Calculated properties

* triclinic C$_{18}$H$_{14}$O$_2$S$_2$ in P$\bar{1}$, triclinic: HSE06+D3 a 3.907 angstrom, b 9.855 angstrom, c-axis length 10.75 angstrom, crystallographic density D$_x$ 1.426 g/cm³, mean distance to the closest neighbouring atom 1.164 angstrom
* monoclinic yttrium manganese gallium boride (Y$_2$Mn$_2$Ga$_2$B) in C2/m, monoclinic: HSE06 (remark: doubtful: it includes the strain energy of another functional's geometry) heat of formation 0.18 eV/atom
* rhombohedral P$_3$Sb in R3, rhombohedral: r²SCAN calculated E$_g$^dir 1.095 eV
* Cu3CS4 in I-42m, -1% uniaxial strain along [001]: HISS cell volume per atom 15.4 Å³ per atom
* triclinic C$_4$H$_5$N$_3$O$_5$ in P$\bar{1}$, triclinic, ε$_{biax}$ = -2.4% in the (001) plane: r2SCAN+D3(BJ) a 6.025 angstrom, b 6.677 angstrom, c-axis length 8.404 angstrom, crystallographic density D$_x$ 1.857 g/cm³, mean distance to the closest neighbouring atom 1.138 angstrom, minimum distance from N to its nearest neighbors 1.032 angstrom; vs lab value: C4H5N3O5 (P-1): a = 6.302, b = 6.923, c = 8.233 Å (single crystal, 170 K, single-crystal X-ray diffraction, on the paper's own axes)
* tetragonal intermetallic Nb$_2$Al in I4/mmm, tetragonal: PBEsol+DMFT maximum PM-phase persistent d-shell moment 0.153 μ_B, largest instantaneous d-electron local moment 1.748 μ_B, quasiparticle mass enhancement factor m*/m$_b$ 1.118
* Hf3Ga3Al2 in Pmmm: r²SCAN crystallographic density D$_x$ 9.402 g/cm³, mean distance to the closest neighbouring atom 2.814 angstrom, a 3.986 angstrom, b 4.177 angstrom, c-axis length 8.471 angstrom, average distance from the Hf site to its 12 nearest neighbors 2.938 angstrom
* cubic intermetallic HfRhAgSn in F$\bar{4}$3m, cubic: PBEsol heat of formation -0.42 eV/atom
* Co4Ag in R-3m, on the lattice of Co4Cu: r²SCAN net magnetic moment μ 1.42 μB/atom
* rhombohedral SSeSi$_2$Y$_4$ in R3m, rhombohedral: SevenNet-0 (machine-learned potential) single-crystal elastic constant C44 38.91 GPa, polycrystalline Poisson's ratio ν (Hill average) 0.333, isotropic aggregate V$_P$ 4.489 km/s, polycrystalline transverse sound velocity 2.248 km/s, Debye temperature (elastic) 259.6 K
* Pt4NiAg in P4/mmm, spins alternating (110) planes: r²SCAN cell volume per atom 14.9 Å³ per atom
* 10H-SiC in P3m1: GFN1-xTB (tight binding) cell volume per atom 11.3 Å³ per atom; vs lab value: volume = 10.34 Å³/atom (diffraction)
* rhombohedral molybdenum niobium aluminum carbide (MoNb$_2$AlC$_3$) in R3m, rhombohedral: PET-OMat-S (machine-learned potential) (remark: without LO-TO splitting) top zone-centre optical mode 656 cm-1
* C5H12N2S in P21/c, at 2 GPa: rVV10 (remark: doubtful: the cell isn't fully relaxed) orientationally averaged effective hole mass (harmonic average) 3.075 m_0
* tetragonal strontium calcium sulfide (Sr$_3$CaS$_4$) in P4/mmm, tetragonal: PET-OMat-S+D3(BJ) (machine-learned potential) heat of formation -2.30 eV/atom
* delta-GaSe: HSE06+D3 calculated band gap E$_g$ 1.91 eV; vs lab value: GaSe (P63mc): band gap = 2.3 eV (film, 3 layers, 77 K, scanning tunnelling spectroscopy)
* tetragonal BaHMgP in P4/nmm, tetragonal, in the BaMgAsH lattice: r²SCAN Voigt–Reuss–Hill shear modulus 25.14 GPa, polycrystalline Young's modulus (Hill) 60.71 GPa, single-crystal elastic constant C11 89.32 GPa, single-crystal elastic constant C12 4.92 GPa, single-crystal elastic constant C13 20.98 GPa
* tetragonal Ba$_2$LiNaNb$_4$O$_{12}$ in I4/mmm, tetragonal, under 9 GPa pressure: TASK DOS within ~0.4 eV of E$_F$ 0.171 states/eV per atom
* Cu3Ge in Pm-3m: HSE06 calculated band gap E$_g$ 0.00 eV
* triclinic As$_2$BiLa$_4$Te in P$\bar{1}$, triclinic: PBEsol DOS within ~0.4 eV of E$_F$ 0.326 states/eV per atom, energy relative to the P2/m ordering 32.28 meV atom⁻¹
* triclinic C$_{13}$H$_{16}$Ru in P$\bar{1}$, triclinic: HSE06+D3(BJ) (remark: doubtful: the cell isn't fully relaxed) calculated E$_g$^dir 4.338 eV
* triclinic SSe$_2$ in P1, triclinic, ε$_{biax}$ = -1.2% in the (001) plane: rev-vdW-DF2 m$_e$* 0.31 m_0
* hexagonal intermetallic SrPtPb in P6$_3$/mmc, hexagonal: MACE-MPA-0 (machine-learned potential) Debye temperature (elastic) 159.8 K
* tetragonal ClPrS in P4/nmm, tetragonal: HSE06 calculated band gap E$_g$ 1.70 eV
* tetragonal hafnium zirconium oxide (Hf$_3$ZrO$_8$) in I$\bar{4}$2m, tetragonal, ε$_{biax}$ = -2% in the (001) plane: PBEsol m$_e$* 0.96 m_0
* tetragonal cadmium tin oxide (CdSn$_2$O$_3$) in P4mm, tetragonal: rev-vdW-DF2 heat of formation -1.21 eV/atom
* CuAlOTe in P4/nmm: PBEsol lowest Γ-point phonon frequency excluding acoustic modes (imaginary reported as negative) -33.06 cm-1
* orthorhombic AlAs$_4$In$_5$Sb$_2$ in Pmm2, orthorhombic: PET-OMat-S (machine-learned potential) heat of formation -0.20 eV/atom
* orthorhombic intermetallic SrLi$_2$Pt in Cmcm, orthorhombic: LDA DOS within ~0.2 eV of E$_F$ 0.299 states/eV per atom
* C28H22O2S4 in P21/c: HSE06+D3(BJ) (remark: doubtful: the cell isn't fully relaxed) calculated E$_g$^dir 1.960 eV, orientationally averaged effective hole mass (harmonic average) 1.569 m_0
* rhombohedral intermetallic Y$_4$Zn$_3$Ga in R$\bar{3}$m, rhombohedral, uniaxial [1$\bar{1}$00] strain of +3.6%: PBEsol DOS within ~0.2 eV of E$_F$ 0.950 states/eV per atom, energy relative to the unstrained structure 8.250 meV atom⁻¹, axial stress under uniaxial loading (tensile positive) 3.307 GPa
* rhombohedral intermetallic Zr$_4$Ir$_2$Co in R$\bar{3}$m, rhombohedral, under 16 GPa pressure: r²SCAN a 4.464 angstrom, c-axis length 21.62 angstrom, crystallographic density D$_x$ 10.79 g/cm³, mean distance to the closest neighbouring atom 2.704 angstrom, minimum distance from Zr to its nearest neighbors 2.696 angstrom, longest Zr–X distance (X = first-shell neighbor) 2.757 angstrom